Q: What does mBEEF give for MgMnCr4Se8 (F-43m, #216)?
A: The magnetic moment per atom is 1.21 μB per atom.

Q: What does r²SCAN give for Li2ScTlS2Se2 (P1, #1)?
A: The highest zone-center phonon frequency of the computed cell is 354.2 1/cm and the E_mix (ref. LiTlSSe and LiScSSe, both Cc) is 7.567 meV per atom.

Task: estimate the r2SCAN-L result for V2SiSb3 (P-4m2).
Answer: average volume per atom 18.7 Å³/atom

Q: What does HSE06 give for LaCo2Al (R-3m, #166) (same cell size and shape as LaPd2Al)?
A: The magnetic moment per atom is 0.96 μB per atom.

Q: What does SCAN+rVV10 give for niobium diphosphide (C2/m, #12) (+1% (001) biaxial strain, out-of-plane dimension fixed)?
A: The calculated band gap Eg is 0.00 eV.

Q: What does r²SCAN give for Zn2Al (Cmmm, #65) (remark: without LO-TO splitting)?
A: The top zone-centre optical mode is 267 1/cm.

Task: estimate the PBEsol result for InAlBP3 (Cm).
Answer: effective mass of electrons 0.34 m_e

Q: What does BEEF-vdW give for AgTaSe3 (Cmcm, #63) (remark: doubtful: it includes the strain energy of another functional's geometry)?
A: The ΔHf is -0.48 eV/atom.

Q: What does r²SCAN give for InGa2N3 (Imm2, #44) (+1% equibiaxial strain in (100))?
A: The strain-induced change in total energy is 2.765 meV per atom and the half-trace of the in-plane stress tensor (compression negative) is 3.640 GPa.

Task: estimate the MS-PBEl result for CdAlPS (R3m, #160).
Answer: average volume per atom 22.9 Å³/atom

Q: What does HSE06 give for NaLiS (P4/nmm)?
A: The calculated band gap Eg is 4.21 eV.

Q: What does LDA give for scheelite-type scandium orthovanadate (I41/a, #88)?
A: The average volume per atom is 10.0 Å³/atom.
As measured, ScVO4 (I41/amd) has a volume of 11.79 Å³/atom (296 K, diffraction).

Q: What does PBEsol give for SrMgNiGa (R3m, #160)?
A: The bulk modulus is 43 GPa.

Q: What does SevenNet-0 (machine-learned potential) give for SrGaB2S6 (R-3)?
A: The average volume per atom is 22.0 Å³/atom.

Task: estimate the PBEsol result for LiScC (F-43m, #216) (under uniaxial strain of +2% in the [111] direction, other dimensions fixed) (remark: doubtful).
Answer: static εr 18.9

Task: estimate the SevenNet-0 (machine-learned potential) result for B3GaAs4 (P3m1, #156).
Answer: lowest optical-branch frequency at the BZ center (negative for an imaginary mode) 57.72 1/cm

Task: estimate the PBEsol result for IrO2 (P42/mnm) (-1% uniaxial strain along [110]).
Answer: λ 0.153 and 300 K electron mean free path 16.82 nm

Q: What does AM05 give for B4P2AsSb (Amm2, #38) (under an applied pressure of 5 GPa)?
A: The calculated band gap Eg is 0.48 eV.

Task: estimate the r²SCAN result for NbFe5 (F-43m) (at 6 GPa).
Answer: lowest optical-branch frequency at the BZ center (negative for an imaginary mode) 163.9 1/cm

Task: estimate the Stillinger-Weber (force field) result for Cd4Se3Te (Cm).
Answer: lowest optical-branch frequency at the BZ center (negative for an imaginary mode) 65.33 1/cm

Q: What does HSE06 give for Co4Ga3Ge (P4/mmm) (+1% uniaxial strain along [110])?
A: The calculated band gap Eg is 0.00 eV.

Task: estimate the HISS result for VMnFeSn (F-43m).
Answer: polycrystalline P-wave velocity 6.986 km s⁻¹, vt (polycrystal) 4.118 km s⁻¹ and Debye temperature derived from elastic moduli 582.8 K

Task: estimate the MEAM (force field) result for rock-salt niobium(IV) carbide (Fm-3m, #225) (+1.5% strain applied along the [111] axis).
Answer: average volume per atom 11.9 Å³/atom
In the lab, unstrained NbC (Fm-3m) shows a volume of 11.16 Å³/atom (diffraction).

Q: What does HSE06+D3(BJ) give for alpha-AuO2F6 (under an applied pressure of 1 GPa)?
A: The lowest optical-branch frequency at the BZ center (negative for an imaginary mode) is 61.97 1/cm.

Task: estimate the PBEsol result for ordered HfIn0.5Ga0.5 (P4/mmm, #123).
Answer: ΔHf -0.35 eV/atom

Task: estimate the r²SCAN result for rubidium tantalate (Cmmm, #65).
Answer: effective mass of electrons 0.49 m_e

Task: estimate the PBEsol result for HfTaPdSb3 (I212121, #24) (remark: doubtful).
Answer: E_mix (ref. Ta2PdSb3 and Hf2PdSb3, both P-4m2) 8.751 meV per atom

Q: What does r²SCAN give for CuAg4Sn (C2/m, #12)?
A: The average volume per atom is 17.4 Å³/atom.

Task: estimate the LDA result for Al4NSb3 (I-42m, #121).
Answer: calculated band gap Eg 0.00 eV

Q: What does LDA give for Ga5N3P2 (R-3m, #166) (remark: doubtful: it includes the strain energy of another functional's geometry)?
A: The ΔHf is -0.17 eV/atom.

Task: estimate the r2SCAN+D3(BJ) result for Bi4O2S2TeSe (Cm, #8).
Answer: crystallographic density Dx 7.508 g/cm3, nearest-neighbor distance averaged over all atoms 2.445 Å, a-axis lattice constant 11.56 Å, lattice parameter b 4.180 Å, lattice parameter c 10.75 Å and conventional unit-cell parameter β 104.2 deg

Task: estimate the r²SCAN result for strontium thioaluminate (I422, #97) (+1.6% equibiaxial strain in (110)).
Answer: lowest optical-branch frequency at the BZ center (negative for an imaginary mode) 62.49 1/cm, ⟨ε∞⟩ 4.188 and directionally averaged long-wavelength refractive index 2.046